CVMo (P2/m) | HSEsol | density of states within about 0.4 eV of the Fermi level 0.378 states/eV per atom | highest zone-centre vibration of the computed cell 780.9 cm⁻¹ | energy of mixing from CV2 and CMo2 in the P-3m1 structure -17.82 meV/atom
WNb₅ (C2/m, #12), in the WMo₅ lattice | GGA-PBEsol | density of states within about 0.2 eV of the Fermi level 1.044 states/eV per atom
TiCo₄Al₃ (I4/mmm, #139) | GGA-PBEsol | transverse speed of sound in a polycrystal 3.592 km/s | elastic Debye temperature 528.4 K
Ga₄Al₂N₅Sb (P3m1, #156) | GGA-PBEsol (remark: without LO-TO splitting) | highest zone-center phonon frequency 712 cm-1
Si₇C (P4̄m2, #115), (001) plane strained biaxially by +1%, remaining dimensions unchanged | M06-SX (remark: doubtful) | calculated smallest direct gap 0.277 eV
PbSn₄Se₅ (R3̄m, #166) | PET-OMat-S (machine-learned potential) (remark: without LO-TO splitting) | highest zone-center phonon frequency 156 cm-1
wurtzite zinc telluride (P6₃mc, #186), +3% equibiaxial strain in (112̄0) | WC | volume 28.8 Å³/atom; vs measured: unstrained ZnTe (P63mc): volume 27.59 Å³/atom (diffraction)
Hg₃Zn₂Te₅ (Imm2, #44) | r2SCAN+D4 | volume 32.1 Å³/atom
Mn₆InGaC₂ (Fm3̄m, #225) | PBEsol+DMFT | largest lasting moment of a d shell in the paramagnet 2.613 μB | largest instantaneous moment of a d shell 3.047 μB
PtPd₆Au (Fm3̄m, #225) | r2SCAN+SOC | volume 15.2 Å³/atom
Hf₆TeSe₃ (Amm2, #38), +0.5% equibiaxial strain in (001) | rVV10 | calculated band gap 0.00 eV
boron sulfide (Cmc2₁, #36), +1% axial strain along [100] at fixed cross-section | HSE12s | calculated smallest direct gap 3.195 eV
Ag₂ZnPbS₄ (I4̄, #82), -1.5% equibiaxial strain in (001) | r2SCAN+rVV10 | volume 23.2 Å³/atom
Pt₂PdAl (Fmmm, #69) | r²SCAN | density of states within about 0.4 eV of the Fermi level 0.521 states/eV per atom
IrNiCuAl (F4̄3m, #216) | PET-OMat-S (machine-learned potential) (remark: without LO-TO splitting) | highest zone-center phonon frequency 310 cm-1
LiNbO3-type magnesium titanate (R3c, #161), +1% equibiaxial strain in (101̄0) | GGA-PBEsol (remark: without LO-TO splitting) | highest zone-center phonon frequency 776 cm-1; vs measured: unstrained MgTiO3 (R-3): highest zone-centre phonon 714 cm⁻¹ (powder, 293 K, Raman spectroscopy)
NaGaO2 (R-3m) | PET-OMat-S (machine-learned potential) (remark: without LO-TO splitting) | highest zone-center phonon frequency 538 cm-1
CdHg₃Zn₄Se₈ (P3m1, #156) | PET-OMat-S+D3(BJ) (machine-learned potential) | volume 25.9 Å³/atom
Na₂Al₂SSe₃ (C2, #5) | GGA-PBEsol | lowest optical phonon at the zone centre (negative if imaginary) 62.11 cm⁻¹ | mean electronic relative permittivity 4.702 | long-wavelength refractive index (mean over directions) 2.168
LiZnSeCl (R3m, #160) | TASK | mean electron effective mass 0.24 m_e
ZnCd₂Al₂Se₆ (P1, #1) | SevenNet-0 (machine-learned potential) | volume 27.2 Å³/atom
ScPt₅P (P4/mmm, #123) | r2SCAN+rVV10 | volume 15.5 Å³/atom
LiAg₄H₅ (I4/m, #87) | GGA-PBEsol (remark: without LO-TO splitting) | highest zone-center phonon frequency 1191 cm-1
In₄P₃As (P3m1, #156), +2.4% axial strain along [0001] at fixed cross-section | GGA-PBEsol (remark: without LO-TO splitting) | highest zone-center phonon frequency 312 cm-1